Formula  Symmetry  System  Theory  Remark  Result  measured
AlB2-type VB2  -  -1.6% biaxial strain parallel to (0001)  PET-OMat-S (machine-learned potential)  without LO-TO splitting  highest-frequency Γ mode without LO–TO splitting 974 cm-1  -
WMo3Te8  Imm2  -  rev-vdW-DF2  doubtful  average electron effective mass 0.48 m₀  -
AlSrB2O6  R-3  at p = 6 GPa  DFT-r2SCAN  -  (V − V_0)/V_0 -5.371 %  -
Al11Cr4  P-1  at p = 8 GPa  DFT-PBEsol  doubtful: the cells may differ in a second way, such as a distortion that only some of them made, so their differences needn't come from the stated change  net spin moment 0.00 μB per atom  -
Fe2Sr2O5  Pbcm  +0.8% axial strain in the [010] direction  DFT-r2SCAN  -  maximum distance from O to its first-shell neighbors 1.966 angstrom; avg. transverse strain ε_T -0.223 %  -
Zn4Cd2Mg6Te3Se9  Pm  same cell size and shape as Mg6Cd2Zn4Te3S9  PBE0  -  calculated E_g^dir 1.913 eV; median optical transition energy 6.958 eV  -
AlB2N2P  P3m1  -  PET-MAD-S 1.6 (machine-learned potential)  -  compression modulus 212 GPa  -
Ag2SrSe2  C2/c  -  DFT-r2SCAN  -  calculated E_g^dir 1.056 eV  -
USi3  Pm-3m  +1.5% biaxial strain parallel to (001)  LDA+SOC  -  density of states within about 0.2 eV of the Fermi energy 0.909 states/eV per atom; average electron speed at the Fermi level 3.567 10⁵ m/s; E_strain 6.217 meV per atom; mean biaxial stress (tension positive) 4.096 GPa  -
VSn3S7Se  P3m1  -  DFT-PBEsol  -  calculated energy band gap 0.00 eV  -
ZnSrOTe  P6_3mc  -  evGW0@PBEsol  -  calculated energy band gap 3.24 eV  -
Ti3S4Te2  P-3m1  -2.25% biaxial strain in the (0001) plane  rev-vdW-DF2  -  density of states within about 0.2 eV of the Fermi energy 0.432 states/eV per atom; E_strain 10.75 meV per atom; mean biaxial stress (tension positive) -3.390 GPa  -
WSCl4  P-1  -  r²SCAN+D3(BJ)  -  volume 25.7 Å³/atom  volume 26.27 Å³/atom (diffraction)
RuFeCa3Se8  R3m  -  DFT-HSE06  -  calculated energy band gap 0.00 eV  -
In2IBr  C2/m  -  PET-OMAD-S+D3(BJ) (machine-learned potential)  -  volume 35.8 Å³/atom  -
AlAu2Zr  P6_3/mmc  -  SOGGA  -  formation enthalpy -0.59 eV atom⁻¹  -
Cr2Ti  Fd-3m  -  r²SCAN+rVV10  -  density of states within about 0.2 eV of the Fermi energy 0.498 states/eV per atom  -
C10H2CuF12O4  P-1  at 4 GPa  PBEsol+DMFT  -  calculated energy band gap 2.59 eV  -
2H-WSe2  P63/mmc  +3.38% shear strain between [1-100] and [11-20]  DFT-HSE06  -  calculated energy band gap 1.48 eV  unstrained WSe2 (2H, P63/mmc): band gap 1.2 eV (bulk, indirect)
Al2YLaO6  P-3m1  -  DFT-PBEsol  -  formation enthalpy -3.25 eV atom⁻¹  -
ZrO2  Pbca  -  TPSS  doubtful: it includes the strain energy of another functional's geometry  energy relative to the P3121 phase -248.0 meV per atom  -
B2NP  P3m1  -  rev-vdW-DF2  -  formation enthalpy 0.05 eV atom⁻¹  -
Al2CoPt2FeMn2  P-4m2  -  TM  -  net spin moment 1.13 μB per atom  -
ScZn2LiO4  I-42m  -  OFR2  -  reciprocal of the direction-averaged inverse hole effective mass 2.830 m₀  -